LaCu2Si2 (space group I4/mmm), (100) surface, 4.2 Å film; DFT (PBEsol); density of states within about 0.2 eV of the Fermi level: 0.413 states/eV per atom
Sn9Si7 (space group Cm), Ga substituting for Sn (site 4 of 7), 5.56% Ga; DFT-LDA; calculated gap between filled and empty levels: 0.000 eV
tetragonal Co1 Ni1 Pd1 (space group I4mm, No. 107), (100) face, 3.9 Å thick layer; DFT (PBE); density of states within about 0.2 eV of the Fermi level: 1.359 states/eV per atom; spin polarisation near the Fermi level: -70.86 %; largest spin moment on one atom: 1.986 μB
orthorhombic C1 Cs1 N1 (space group Amm2, No. 38), (010) face, 8.6 Å thick layer; hybrid DFT (HSE06); calculated smallest direct gap: 6.413 eV
body-centered cubic Mo, (001) face, 6.3 Å thick layer; DFT (PBE); mean distance to the nearest neighbour: 2.608 Å; distance between the film's outermost nuclei: 4.415 Å; shortest distance between two atoms: 2.608 Å
K (space group Im-3m), (111) surface, 10.6 Å film; RPBE; calculated band gap: 0.00 eV; vs observed: bulk K (Im-3m): band gap = 0 eV (a metal, no gap)
wurtzite MgO (space group P63mc, No. 186), neutral H_i, 36-atom supercell, O-rich conditions; DFT (PBE) (remark: doubtful: it includes the strain energy of another functional's geometry); formation energy: 2.90 eV
monoclinic ordered InP0.25Sb0.5As0.25 (space group Pm, No. 6); DFT (PBEsol); volume: 30.5 Å³ per atom
ordered Sn0.5Ge0.5SeS, 2D sheet; PBE+D3(BJ); ionization energy: 6.02 eV
triclinic ordered YGaAl0.5In0.5N3 (space group P1, No. 1); revPBE; formation energy: -0.90 eV per atom
orthorhombic Br1 Ge2 P1 (space group Pmn21, No. 31); HSE06@PBE; calculated smallest direct gap: 1.704 eV
Fe1 Rh1, (110) slab, thickness t ≈ 8 Å; DFT (PBEsol); magnetic moment: 2.09 μB per atom
orthorhombic As1 Ga3 Sb2 (space group Imm2, No. 44), neutral Sb_i, 30-atom cell, chemical potentials of the pure elements; SevenNet-l3i5 (machine-learned potential); formation energy: 2.41 eV
rhombohedral As2 Cd1 Sn1 (space group R-3m, No. 166), neutral Cd_i, 28-site supercell; DFT (PBEsol); density of states within about 0.4 eV of the Fermi level: 0.444 states/eV per atom
CsLi2Cl3 (space group Cmcm), Mn substituting for Li, 1 in 8; revPBE; net spin moment of the cell: 4 μB; largest spin moment on one atom: 3.917 μB
monoclinic Mg5 O7 Zn2 (space group C2/m, No. 12), neutral V_O (next to 4 Mg and 2 Zn), 42-site supercell; PBE+D4; calculated widest gap near the Fermi level: 2.447 eV; calculated gap between filled and empty levels: 2.447 eV